First-principles data

crystal  space group  case  observed  functional  remark  result
orthorhombic Hf1 O8 Ta1 Ti2  #65  -  -  PBEsol  -  mass per unit volume 7.124 g cm⁻³; average nearest-neighbor distance ⟨dNN⟩ 1.994 angstrom; a 6.636 angstrom; unit-cell parameter b 6.679 angstrom; unit-cell parameter c 6.133 angstrom; avg. NN distance at the Ta site (6 neighbors) 1.994 angstrom
Cl1 Sc1 Te1  -  two-dimensional structure, uniaxially strained by +2% along a shortest lattice vector  -  PW91  -  conduction band minimum below the vacuum level 4.96 eV
rhombohedral Ni3 Pt1 Si4  #146  -  -  LAK  -  N(E) within ~0.2 eV of EF 0.365 states/eV per atom
spiroffite (Mn2Te3O8)  -  -  -  PBE+U  -  maximum local spin moment 4.620 Bohr magnetons
hexagonal Bi2 Cr3 Fe3  #187  -  -  MACE-MPA-0 (machine-learned potential)  -  ΔEf 0.43 eV atom⁻¹
rhombohedral Ge4 Si3 Sn3  #160  -  -  PBE  -  volume 26.6 Å^3/atom
monoclinic Cd1 Hg2 O6 Zn3  #8  +3% biaxial strain parallel to (100)  -  PBEsol  -  a 18.08 angstrom; unit-cell parameter b 3.450 angstrom; unit-cell parameter c 5.579 angstrom; mass per unit volume 7.689 g cm⁻³; average nearest-neighbor distance ⟨dNN⟩ 2.048 angstrom; shortest Cd nearest-neighbour distance 2.165 angstrom
tetragonal As1 Ga2 N1  #115  [100], [001] shear strain component = +3.38%  -  PBEsol  -  energy difference ΔE with respect to the unstrained lattice 4.001 meV/atom; stress in shear 2.314 GPa
ZnS  P63mc  +0.8% biaxial strain in the (0001) plane  unstrained ZnS (wurtzite 2H, P63mc): density = 4.09 g/cm³ (X-ray density)  PBEsol  -  a 3.816 angstrom; unit-cell parameter c 43.08 angstrom; mass per unit volume 4.169 g cm⁻³; average nearest-neighbor distance ⟨dNN⟩ 2.322 angstrom; shortest S nearest-neighbour distance 2.321 angstrom; longest center-to-vertex distance in the S coordination polyhedron 2.331 angstrom
FeB  Pnma  -3% uniaxial strain along [100]  unstrained FeB (Pnma): band gap = 0 eV (a metal, no gap)  PBE  -  calculated bandgap energy 0.00 eV
AlN  F-43m  +2% biaxial strain in the (111) plane  AlN (F-43m): highest zone-centre phonon = 646 cm⁻¹ (film, infrared spectroscopic ellipsometry)  PBEsol  without LO-TO splitting  highest-frequency Γ mode without LO–TO splitting 636 cm^-1
tetragonal K1 La1 Ru2 S6  #123  -  -  MACE-MPA-0 (machine-learned potential)  -  Voigt–Reuss–Hill shear modulus 12.71 GPa; Young's modulus E in the Hill approximation 36.31 GPa; elastic constant C11 96.23 GPa; elastic constant C12 68.16 GPa; elastic constant C13 70.50 GPa; elastic constant C33 174.5 GPa
scheelite-type hafnium germanate  -  -  -  HSE06@PBE  -  calculated smallest valence-to-conduction band gap at the same k-point 6.272 eV
Se1 Te1 V1  -  two-dimensional structure  -  AM05  -  maximum local spin moment 1.204 Bohr magnetons
monoclinic CuV2O6 (copper metavanadate)  #12  -  -  PBE  doubtful  directionally averaged hole effective mass (harmonic mean) 2.404 m_0
zinc-blende aluminum arsenide  #216  -1% biaxial strain parallel to (001)  unstrained AlAs (zincblende, F-43m): smallest direct gap = 2.95 eV (300 K)  GW (G₀W₀@LDA)  -  calculated smallest valence-to-conduction band gap at the same k-point 2.366 eV
orthorhombic ZrSiO4 (zirconium silicate)  #69  -  ZrSiO4 (I41/amd): volume = 10.90 Å³/atom (diffraction)  rigid-ion Morse (force field)  -  volume 25.1 Å^3/atom
cubic Co1 Pt1  #221  -  Co1 Pt1 (P4/mmm): volume = 13.34 Å³/atom (diffraction)  MEAM (force field)  -  volume 13.2 Å^3/atom
cubic Ag1 Cd1 Mg2  #225  P = 2 GPa  -  WC  without LO-TO splitting  highest-frequency Γ mode without LO–TO splitting 255 cm^-1
trigonal Al3 As3 N4 Sb2  #156  -  -  rev-vdW-DF2  -  N(E) within ~0.4 eV of EF 0.375 states/eV per atom
tetragonal N2 S1 Se1 Sn1  #119  +2% uniaxial strain parallel to [110]  -  PBEsol  -  avg. transverse strain εT -0.574 %
Ga  Cmce  -3.6% biaxial strain in the (001) plane, other dimensions held  unstrained Ga (Cmce): highest zone-centre phonon = 246 cm⁻¹ (Raman scattering)  PBEsol  without LO-TO splitting  highest-frequency Γ mode without LO–TO splitting 268 cm^-1
trigonal Nb1 Se2 Te2 W1  #156  -  -  r2SCAN+rVV10  doubtful: it includes the strain energy of another functional's geometry  ΔEf -0.49 eV atom⁻¹
trigonal Al1 As1 In1 P1  #156  -0.5% biaxial strain parallel to (0001)  -  PBE0@PBE  -  calculated bandgap energy 2.64 eV
monoclinic As4 Cd1 Mg4 Zn1  #6  -0.5% biaxial strain parallel to (100)  -  PBEsol  -  longest center-to-vertex distance in the Cd coordination polyhedron 3.057 angstrom; (100) out-of-plane strain 0.383 %
orthorhombic O4 Si1 Sn1  #65  [010], [100] shear strain component = +4.5%  -  PBE  -  effective mass of electrons 0.27 m_0
cubic perovskite AlBiO3  #221  -  -  PBE  -  ΔEf -1.97 eV atom⁻¹
rhombohedral C2 Sc1 V1  #166  +2.4% biaxial strain in (10-10), no Poisson relaxation  -  PBE  -  average nearest-neighbor distance ⟨dNN⟩ 2.164 angstrom; shortest V nearest-neighbour distance 2.117 angstrom; longest center-to-vertex distance in the V coordination polyhedron 2.149 angstrom
tetragonal Na2 S4 Sn1 Sr1  #121  -  Na2 S4 Sn1 Sr1 (trigonal, R3c): band gap = 3.12 eV  HSE06@PBE  -  calculated bandgap energy 3.45 eV
monoclinic Ge3 N8 Si3  #6  -0.8% biaxial strain parallel to (010)  -  PBEsol  -  a 7.759 angstrom; unit-cell parameter b 3.007 angstrom; unit-cell parameter c 7.784 angstrom; mass per unit volume 4.367 g cm⁻³; average nearest-neighbor distance ⟨dNN⟩ 1.763 angstrom; shortest Ge nearest-neighbour distance 1.795 angstrom
monoclinic Ge2 S5 Si1 Sn1  #8  -  -  HSE06@PBE  -  calculated bandgap energy 1.19 eV
monoclinic Al2 Ga3 In1 N6  #8  -  -  PBEsol  -  ΔEf -0.79 eV atom⁻¹